DFT results

Task: estimate the r²SCAN result for trigonal CsCrSO6 (#149) (↑↑↓ spin order).
Answer: net magnetic moment 0.04 μB per atom

Q: What does DD-r2SCANH+SOC give for cubic Hf3N4 (#220) ((110) biaxial strain, ε = +3%)?
A: The theoretical band gap is 1.86 eV.
As measured, unstrained Hf3N4 (I-43d) has a band gap of 1.8 eV (at an unstated temperature, by x-ray absorption and emission).

Q: What does HSE give for tetragonal Sr2ZrO2Se2 (#139)?
A: The theoretical smallest direct gap is 2.854 eV and the median energy of the optical transitions is 7.300 eV.

Q: What does SCAN give for cubic HfC (#225) (lattice parameters set to TiC values)?
A: The density of states within about 0.2 eV of the Fermi level is 0.115 states/eV per atom.

Q: What does r²SCAN give for tetragonal ordered Ga2SiTe0.5Se0.5 (#82) (under 4 GPa pressure)?
A: The volume is 23.1 Å³ per atom.

Task: estimate the TASK result for cubic Ar (#229) (under 2 GPa pressure).
Answer: mean electron effective mass 0.54 electron masses
Measurements on Ar (solid, Fm-3m) at ambient pressure find an electron mass of 0.45 m_e (from Wannier series of CH3I impurity, impurity exciton spectra).

Q: What does PBEsol+SOC give for ilmenite-type NiTiO3 (under 4 GPa pressure)?
A: The largest spin moment on one atom is 1.492 μB and the largest orbital moment on one atom, in size is 0.140 μB.
Experimentally, NiTiO3 (ilmenite, R-3) at ambient pressure has an ordered moment of 2.25 μB (for Ni).

Task: estimate the HISS+SOC result for orthorhombic Sc4SiSe2S (#47).
Answer: theoretical band gap 0.00 eV